First-principles data

Compound; Symmetry; Functional; Volume per atom [Å³/atom]; experimental value
orthorhombic LaAgGa; Imm2, #44; r2SCAN; 24; -
hexagonal HfTa₂AlC₂; P6₃/mmc, #194; r2SCAN; 14; -
tetragonal Ba₂MgAg₃Sn₄; P4̄m2, #115; r2SCAN; 27; -
VNi6Ir2; C2/m; r2SCAN; 12; -
trigonal BaCd₂F₆; P3̄1m, #162; r2SCAN; 18; -
rhombohedral Nb₂V₃Ru; R3̄m, #166; r2SCAN; 15; -
V3AsTe3; P63/m; r2SCAN; 24; -
hexagonal Y₃AgSiSe₇; P6₃, #173; r2SCAN; 24; -
cubic Fr₂AgScF₆; Fm3̄m, #225; r2SCAN; 19; -
orthorhombic CsNpVO₆; Imma, #74; r2SCAN; 16; -
tetragonal La₃Pd₁₂Sn; P4/mmm, #123; r2SCAN; 18; -
Li5Fe5Si7O24; P1; r²SCAN+U; 14; -
tetragonal MgHfSb; P4/nmm, #129; r2SCAN; 23; -
hexagonal ScCo₃Ge₂; P6/mmm, #191; r2SCAN; 14; -
Sr3Ru4Sn4; I-43m; r2SCAN; 24; -
tetragonal Cu₂CrTe₄; P4̄2m, #111; r²SCAN+rVV10; 26; -
monoclinic Mg₂In₅Bi₄; P2/m, #10; r²SCAN+rVV10; 28; -
trigonal HgFe₂Br₆Cl₂; P3̄, #147; r²SCAN+U+rVV10; 32; -
NdMgNi4H7; F-43m; r2SCAN; 9; -
orthorhombic NiC₂N₄H₂; Pnnm, #58; r2SCAN; 10; volume = 10.16 Å³/atom (293 K, diffraction)
tetragonal RaGa₂Po₄; I422, #97; r²SCAN+rVV10; 39; -
NaVO(PO4); P21/c; r²SCAN+U; 11; volume = 11.10 Å³/atom (293 K, diffraction)
trigonal Sc₂Te₃; P3̄1c, #163; r²SCAN+rVV10; 30; Sc2Te3 (Fddd): volume = 29.41 Å³/atom (298 K, diffraction)
trigonal BiNiAtO₆; P3̄1c, #163; r²SCAN+U; 14; -